DFT results

melilite-type Ge2OS6Sr2Zn, conduction electrons | HSE06 with spin–orbit coupling | Seebeck coefficient at 600 K (doping 1e+21 per cm³): -48 μV/K
CaIrSi2 (space group Cmcm), recoil-free γ-ray resonance absorption by iridium-193 | r2SCAN meta-GGA | quadrupole splitting (Ir): 2.66 mm/s | field gradient Vzz (Ir): 15.2 ×10²¹ V/m² | field gradient's asymmetry (Ir): 0.91
BiLaO8V2 (space group I-4m2) | r2SCAN meta-GGA | rms displacement at 298 K (O, c): 0.100 Å | rms displacement at 298 K (O, perpendicular to c): 0.121 Å
K3NaO6Rh2 (space group C2/m) | HSE06 hybrid DFT | sizes of the largest moments within atomic spheres (Rh): 0.59 μB | sizes of the largest moments within atomic spheres (O): 0.11 μB
Co2IrMo (space group Cmcm), recoil-free γ-ray resonance absorption by iridium-193 | r2SCAN meta-GGA | quadrupole splitting (Ir): -0.57 mm/s | field gradient Vzz (Ir): -3.73 ×10²¹ V/m² | field gradient's asymmetry (Ir): 0.02
SrScRuO6 (space group P312) | r2SCAN meta-GGA | spin wave stiffness: 514 meV Å² | exchange stiffness: 1.6 pJ/m
Au2SrY2 (space group P4/mbm), recoil-free γ-ray resonance absorption by gold-197 | r2SCAN meta-GGA | quadrupole splitting (Au): -2.31 mm/s | field gradient Vzz (Au): -21.3 ×10²¹ V/m² | field gradient's asymmetry (Au): 0.35
C6Cs2LiMnN6 (space group C2/m) | r2SCAN meta-GGA | volume: 18 Å³/atom [experimental value: C6Cs2LiMnN6 (Fm-3m): volume = 18.96 Å³/atom (diffraction)]
AlInAs2(001) [zincblende (100)] deposited on lithium nitride (10-10) | r2SCAN+rVV10 with HSE06 band edges (remark: this method missed its lab check) | valence offset (film less substrate): 0.14 eV | conduction offset (film less substrate): -0.46 eV
C3La2N6 (space group C2/m), at a temperature of 300 K | r2SCAN meta-GGA | four phonon percent of heat carrying phonons scattering: 8 | tunnelling percent of conductivity: 4
ordered Hf0.5Zr0.5O2 (space group P-1), aluminum replacing hafnium, defect formation energy minimized over growth conditions | r2SCAN with HSE06 band edges | formation energy with Fermi level in mid gap: 1.10 eV
SD-Li2NO2P | r2SCAN meta-GGA | largest Pockels coefficient: 0.46 pm/V | largest n3r: 2.48 pm/V